First-principles data

We ran r²SCAN+rVV10 on platinum(II) sulfide (PtS) (#84) and found that its E_f is -0.50 eV atom⁻¹. In experiments on PtS (P42/mmc), the formation enthalpy is -81 kJ/mol (298 K, thermochemical tables). We ran r²SCAN+U on Tl₆Ni₅O₂(PO₄)₄ (#2) and found that its theoretical E_gap is 1.81 eV. We ran HSEsol on Li₃LuO₃ (#11) and found that its theoretical E_gap is 6.22 eV. We ran HSE06 on α-potassium ditelluride and found that its theoretical direct band gap is 1.70 eV. We ran the RPA on the volume (on PBEsol's orbitals) on Na₂Ag₃SbO₈ (#148) and found that its V_RPA is 14.02 Å3/atom. We ran r²SCAN on NaLiMn3S4 (P-42m) and found that its bipolar splitting energy is 0.00 eV. We ran HSE06 on BaCu₂GeS₄ (#121) and found that its theoretical direct band gap is 1.95 eV. As measured, BaCu2GeS4 (P3121) has a band gap of 2.47 eV (powder). We ran r²SCAN on KLiGeF₆ (#149) and found that its V/N is 14.3 Å3/atom.